We ran HSE06 on Pb4MgSe5 (C2/m) and found that its computed band-gap energy is 0.96 eV. We ran HSE06 on BaPo (P63/mmc) and found that its computed band-gap energy is 2.13 eV. We ran PBE0 on LuZn2Hf2F15 (R3c) and found that its computed band-gap energy is 9.09 eV. We ran HSE06 on ordered CuInTe0.5S1.5 (C2) and found that its computed band-gap energy is 1.16 eV. We ran HSE06 on CoIrSb5As (C2/m) and found that its computed band-gap energy is 0.29 eV. We ran r2SCAN on Er10Pb4C3 (I4/mmm) (remark: 4f levels left out) and found that its computed band-gap energy is 0.00 eV. When Sc3Zr2N5 (C2/m) is calculated with r2SCAN, the computed band-gap energy is 0.00 eV. When Ni3In2Se2 (R-3m) is calculated with r2SCAN, the computed band-gap energy is 0.00 eV. When InS (Immm) is calculated with HSE06, the computed band-gap energy is 2.14 eV. Experiment gives InS (orthorhombic, Pnnm) a band gap of 2.07 eV (4.2 K). We ran HSE06 on NiSnSe (P213) and found that its computed band-gap energy is 0.00 eV. When MgBeC (R3m) is calculated with HSE06, the computed band-gap energy is 0.89 eV. When Mn2CoAl3 (P4/mmm) is calculated with r2SCAN, the computed band-gap energy is 0.00 eV. We ran HSE06 on trirutile-type MgTa2O6 and found that its computed band-gap energy is 4.46 eV. Measurements on MgTa2O6 (P42/mnm) find a band gap of 4.28 eV (absorption edge in optical transmission). We ran evGW0 on Be2B2O5 (P21) and found that its computed band-gap energy is 11.92 eV. When AgBSe2 (I-42d) is calculated with HSE06, the computed band-gap energy is 2.62 eV. We ran DD-RSH-CAM with spin-orbit coupling on MgBeTe2 (I-42d) and found that its computed band-gap energy is 2.97 eV. When ZnInAl3As4Se (P1) is calculated with HSE06, the computed band-gap energy is 1.90 eV. We ran HSE06 on BeAsP (P41212) and found that its computed band-gap energy is 2.01 eV. We ran r2SCAN on BeZn8As6 (P21) and found that its computed band-gap energy is 0.38 eV. We ran r2SCAN on Ag2MgSiO4 (I-4) and found that its computed band-gap energy is 1.19 eV. We ran r²SCAN+rVV10 on LiMgAgSi (F-43m) and found that its computed band-gap energy is 0.00 eV. We ran r2SCAN on Rb2K4O (P-6m2) and found that its computed band-gap energy is 0.00 eV. We ran HSE06 on AgIn3Te5 (R3) and found that its computed band-gap energy is 1.68 eV. When Ag0.5In1.5Te2.5 (alloy) is measured, the band gap is 0.9 eV (298 K, indirect). When NdCrTeO6 (P-31c) is calculated with r²SCAN+U (remark: 4f levels left out), the computed band-gap energy is 3.19 eV.